| compound | symmetry | case | measured | functional | remark | result |
|---|---|---|---|---|---|---|
| As2S3 | P-1 | - | volume = 24.42 Å³/atom (diffraction) | r²SCAN+D3(BJ) | - | average volume per atom 24.6 A^3/atom |
| Co2InAg3Cu4 | Amm2 | - | - | WC | - | density of states N(E) averaged over approximately E_F ± 0.2 eV 0.787 states/eV per atom; electron spin polarization in an energy window around E_F -56.15 %; maximum local spin moment 1.566 μ_B |
| CaCu6Si2 | P4/mmm, no. 123 | - | - | hybrid DFT (HSE06) | - | density of states N(E) averaged over approximately E_F ± 0.2 eV 0.230 states/eV per atom |
| InSb | - | -1.6% biaxial strain in the (110) plane | - | PET-MAD-S 1.6 (machine-learned potential) | - | total energy per atom referenced to zero strain 4.669 meV/atom; average in-plane normal stress (+ tensile, − compressive) -1.369 GPa |
| R-phase NiTi | P-3, no. 147 | -1% uniaxial strain along [0001] | - | hybrid DFT (HSE06) | doubtful: the cell may not be fully relaxed | density of states N(E) averaged over approximately E_F ± 0.4 eV 0.696 states/eV per atom; total energy per atom referenced to zero strain 0.406 meV/atom; uniaxial stress (tension positive) -0.974 GPa |
| TiRhCoPb | R3m, no. 160 | - | - | DFT (PBEsol) | - | average volume per atom 15.3 A^3/atom |
| Ca2MgRh2 | Immm, no. 71 | - | - | BEEF-vdW | - | average volume per atom 22.2 A^3/atom |
| Ca2SbPO6 | Cmcm | - | - | DFT (r2SCAN) | - | formation energy per atom -2.75 eV/atom |
| Ge2Sn3ZnO6 | P4mm, no. 99 | - | - | r²SCAN+rVV10 | - | density ρ 5.852 g/cc; mean NN distance 2.090 Å; lattice constant a 3.738 Å; unit-cell parameter c 13.46 Å; average Ge-site bond length (4 nearest neighbors) 2.095 Å |
| GaAl4N2As3 | I-4m2, no. 119 | - | - | DFT (PBEsol) | - | elastic modulus C44 63.23 GPa; Poisson's ratio (Voigt–Reuss–Hill average) 0.301; Vickers hardness (empirical model) 6.996 GPa; longitudinal acoustic velocity (polycrystalline average) 6.180 km s⁻¹; transverse elastic wave velocity in the polycrystal 3.297 km s⁻¹; θ_D from elastic constants 428.4 K |
| HfZrTa2NbC5 | Imm2, no. 44 | +3% biaxial strain in the (001) plane | - | DFT (LDA) | - | theoretical electronic band gap 0.00 eV |
| ordered W0.5Mo0.5N | P-6m2, no. 187 | - | - | DFT (PBEsol) | - | elastic modulus C13 256.2 GPa; elastic modulus C33 731.5 GPa; elastic modulus C44 119.0 GPa; Poisson's ratio (Voigt–Reuss–Hill average) 0.304; longitudinal acoustic velocity (polycrystalline average) 6.955 km s⁻¹; transverse elastic wave velocity in the polycrystal 3.694 km s⁻¹ |
| CuGaOTe | P4/nmm, no. 129 | - | - | DFT (r2SCAN) | - | formation energy per atom -0.64 eV/atom |
| SrAlB2O6 | R-3, no. 148 | - | - | DFT (PBEsol) | - | density of states N(E) averaged over approximately E_F ± 0.2 eV 0.971 states/eV per atom |
| C7H5NO5 | P-1 | -1.6% biaxial strain in the (100) plane | - | rVV10 | - | total energy per atom referenced to zero strain 0.435 meV/atom; average in-plane normal stress (+ tensile, − compressive) -0.455 GPa |
| Ti8NiCd3 | P4/mmm, no. 123 | - | - | hybrid DFT (HSE06) | - | density of states N(E) averaged over approximately E_F ± 0.4 eV 0.456 states/eV per atom |